WNi8 (I4/mmm) by WC → density of states within about 0.2 eV of the Fermi level 1.215 states/eV per atom
Sb1 Te1 (No. 225), in the AsTe lattice by DFT-PBEsol → density of states within about 0.2 eV of the Fermi level 0.478 states/eV per atom, mean Fermi velocity 16.09 10⁵ m/s
As1 Pb2 Sb3 Sn2 (No. 5), in the Cd2Sn2AsSb3 lattice by DFT-r2SCAN → density of states within about 0.2 eV of the Fermi level 0.241 states/eV per atom
Ba1 Co1 Zn3 (No. 221) by OFR2 → density of states within about 0.2 eV of the Fermi level 0.499 states/eV per atom
Ag3 Cu1 Sr4 Zn2 (No. 8), (001) plane strained biaxially by +2% by SG4 → density of states within about 0.2 eV of the Fermi level 0.519 states/eV per atom
AlB2-type CrB2 (P6/mmm) by vdW-DF2 → density of states within about 0.2 eV of the Fermi level 0.710 states/eV per atom, mean Fermi velocity 2.983 10⁵ m/s, spin polarisation near the Fermi level 34.28 %, largest spin moment on one atom 1.104 μB; vs expt.: ordered moment 0.5 μB (hexagonal C32 (AlB2-type), single crystal, for Cr, neutron scattering)
Au1 Ni2 Sn4 (No. 166) by DFT-PBEsol → density of states within about 0.2 eV of the Fermi level 0.368 states/eV per atom
Ge1 O1 Te1 (No. 11) by DFT-HSE06 → density of states within about 0.2 eV of the Fermi level 0.257 states/eV per atom
C2 Ta1 Ti3 Tl2 (No. 156) by DFT-PBEsol → density of states within about 0.2 eV of the Fermi level 0.374 states/eV per atom
Mo1 Rh8 (No. 139) by MS-PBEl → density of states within about 0.2 eV of the Fermi level 0.920 states/eV per atom
Li1 Ni3 (No. 25) by DFT-PBEsol → density of states within about 0.2 eV of the Fermi level 1.167 states/eV per atom, mean Fermi velocity 1.985 10⁵ m/s, spin polarisation near the Fermi level -58.62 %, shear modulus (Hill average) 64.02 GPa, Young's modulus (Hill average) 168.2 GPa, largest spin moment on one atom 0.478 μB
Cr1 Ir1 Pd6 (No. 123) by DFT (LDA) → density of states within about 0.2 eV of the Fermi level 1.428 states/eV per atom, spin polarisation near the Fermi level 20.51 %, largest spin moment on one atom 2.809 μB
Al3 Ga2 Mg3 Pd1 (No. 189) by optB88-vdW (remark: doubtful) → density of states within about 0.2 eV of the Fermi level 0.334 states/eV per atom
Hf2 S4 Se2 Ta1 (No. 8) by rev-vdW-DF2 → density of states within about 0.2 eV of the Fermi level 0.314 states/eV per atom
Ru7 Ti1 (No. 225) by WC → density of states within about 0.2 eV of the Fermi level 1.096 states/eV per atom
Se2 Sn1 Te2 Zr1 (No. 164), (0001) plane strained biaxially by +1.5% by rev-vdW-DF2 → density of states within about 0.2 eV of the Fermi level 0.342 states/eV per atom, energy relative to the unstrained cell 3.739 meV/atom, mean in-plane stress, positive in tension 1.409 GPa